Calculated properties

We ran DFT-r2SCAN on Li7Ba2NiN4 (Imm2) and found that its mean atomic volume is 14 Å³/atom.

We ran DFT-HSE06 on BaMg2In6O12 (P-6) and found that its E_form is -1.9 eV per atom.

We ran HSEsol on Sr3GaN3 (P6_3/m) and found that its mean atomic volume is 19 Å³/atom. Experimentally, it has a volume of 19.25 Å³/atom (235 K, diffraction).

When Sc2Se2S (Fddd) is calculated with r²SCAN+rVV10, the B0 is 58 GPa.

We ran DFT-r2SCAN on Li2LaCu4 (I4/mmm) and found that its B0 is 64 GPa.

When Y3InO6(111) (Ia-3) (against: water) is calculated with r²SCAN+rVV10, the semi-local DFT ionization potential (IP) is 6.30 eV and the semi-local DFT electron affinity (EA) is 3.36 eV.

When the (001) surface of Sr2MgUO6 (P21/c) is calculated with DFT-r2SCAN, the specific surface energy is 1.1 J/m2.

We ran DFT-r2SCAN on CoNb3S6 (P6_322) and found that its magnetic moment per atom is 0.0 μB per atom.

When NaZnP (P4/nmm) is calculated with DFT-r2SCAN, the modulus of rigidity (G) is 30 GPa and the Young's modulus is 75 GPa.

When CaIrZn3 (P4/nmm) is calculated with DFT-r2SCAN, the E_form is -0.4 eV per atom.

When Zr3Sb2Se (Immm) is calculated with DFT-r2SCAN, the mean atomic volume is 24 Å³/atom.

When SrAg9Zn2(100) (I4_1/amd) is calculated with DFT-r2SCAN, the specific surface energy is 0.9 J/m2.

When BaY2Si2O7F2 (P-1) is calculated with an estimate of Ce³⁺'s light (PBEsol ΔSCF and a learned potential's force constants), the predicted Stokes shift ΔS of the Ce³⁺ activator is 0.25 eV and the estimated bandwidth of each component of the Ce³⁺ emission doublet at 300 K is 204 meV.

We ran r²SCAN+U on SrMgFe2Ti2(PO4)6 (R3) and found that its modulus of rigidity (G) is 56 GPa and its Young's modulus is 144 GPa.

We ran DFT-r2SCAN on a dilute Sc dopant in ScW24Mo7 (Fm-3m) (remark: with the Sc on W) and found that its solution energy E_sol of the solute is 0.07 eV, its dopant solution enthalpy ΔH_sol at the solid solubility limit is 0.07 eV, its solute misfit volume ΔV is 2.2 Å^3 and its solute-vacancy binding energy is 0.10 eV.

We ran DFT-r2SCAN on GdTl (P4/mmm) and found that its highest magnetic moment on any atom is 7.45 μB, its magnetization is 0.00 T, its absolute spin polarisation at the Fermi level is 0.00 % and its energetic preference for ferromagnetism over the lowest-lying alternative ordering is -36 meV per magnetic atom.

When CdIn4Sb4S (Imm2) is calculated with r²SCAN+rVV10, the mean atomic volume is 33 Å³/atom.

When one-dimensional long-period superstructure PdCu3(117) (P4/mmm) is calculated with the study of adsorption in HSE06+D4 (starting from r²SCAN's structures), the energy of adsorption of hydrogen from D4-corrected HSE06 is -0.51 eV, the CO adsorption energy (HSE06+D4) is -1.45 eV and the E_ads(H) − E_ads(CO) (HSE06+D4) is 0.93 eV.

We ran r²SCAN+rVV10 on Cs2Cu2TiTe4 (C222) and found that its B0 is 28 GPa.

When ScZr2Sb (Cmcm) is calculated with DFT-r2SCAN, the density ρ is 6.17 g/cc, the energy relative to competing phases is 0 meV atom⁻¹, the cohesive energy (E_coh) is 5.11 eV per atom and the D(EF) is 0.89 per eV per atom.

When cerium tetraboride (P4/mbm) is calculated with r²SCAN+rVV10, the highest magnetic moment on any atom is 0.15 μB, the magnetization is 0.04 T and the absolute spin polarisation at the Fermi level is 20 %.

When LiCu3(112) (I4/mmm) is calculated with RPBE (remark: relaxed again to a volume 9% larger than its try's), the ΔE_H (RPBE) is -0.29 eV, the DFT-RPBE OH adsorption energy is -1.06 eV and the E_ads(H) − E_ads(OH) (RPBE) is 0.77 eV.

When Ru2Pt (P6_3/mmc) is calculated with r²SCAN+rVV10, the density ρ is 15.69 g/cc, the energy relative to competing phases is 49 meV atom⁻¹, the cohesive energy (E_coh) is 6.48 eV per atom and the D(EF) is 1.13 per eV per atom.

We ran DFT-r2SCAN on CALYO (I4mm) and found that its E_form is -3.5 eV per atom.